Computed values

LiBaInCl6 (space group P312) by r²SCAN+SOC => calculated energy band gap 4.36 eV
Ta7Si (space group I4/mmm) by r2SCAN => calculated energy band gap 0.00 eV
ordered WS1.5Se0.5 (space group P2_1/m), 2D form, 2L by rSCAN => calculated energy band gap 1.38 eV
Zr3VIn2C2 (space group P3m1), (11-20) slab, 6.5 Å thin film by PBEsol => calculated energy band gap 0.00 eV
Ti3TaMo8 (space group Immm), (001) slab, 4.8 Å thin film by r²SCAN+SOC => calculated energy band gap 0.00 eV
TiWN2 (space group P3m1), (11-20) slab, 6.1 Å thin film by PBEsol => calculated energy band gap 0.00 eV
VNi (space group P4/mmm), (110) surface, 10.6 Å film by HSE06 => calculated energy band gap 0.00 eV
Ti3Co2Ga3 (space group P-62m), (10-10) slab, 5.7 Å thin film by PBEsol => calculated energy band gap 0.00 eV
MoAl4 (space group I4/m), (001) surface, 10.5 Å film by HSE06 => calculated energy band gap 0.00 eV
ordered Mg0.5Zn0.5La (space group P4/mmm), (110) slab, 8.0 Å thin film by HSE06 => calculated energy band gap 0.00 eV
Ba2Ca2SbBiS (space group I4mm), (100) slab, 10.4 Å thin film by mBEEF => calculated energy band gap 1.16 eV
Cs3ClBr2 (space group P-3m1) by HISS => calculated energy band gap 6.05 eV
CaAuInGa (space group C2/m), (100) surface, 5.2 Å film by HISS => calculated energy band gap 0.00 eV
CaIn2O4 (calcium indate) (space group Cmcm) by HSE06 => calculated energy band gap 3.21 eV [measured: CaIn2O4 (orthorhombic, Pnma): band gap 3.88 eV (powder, diffuse reflectance)]
BaPdSn3, (100) film, about 10 Å thick, with Ni for the outermost Pd by BLYP => calculated energy band gap 0.00 eV
MnCoAl (space group P4/nmm) by HSE06 (remark: doubtful: the cell isn't fully relaxed) => calculated energy band gap 0.00 eV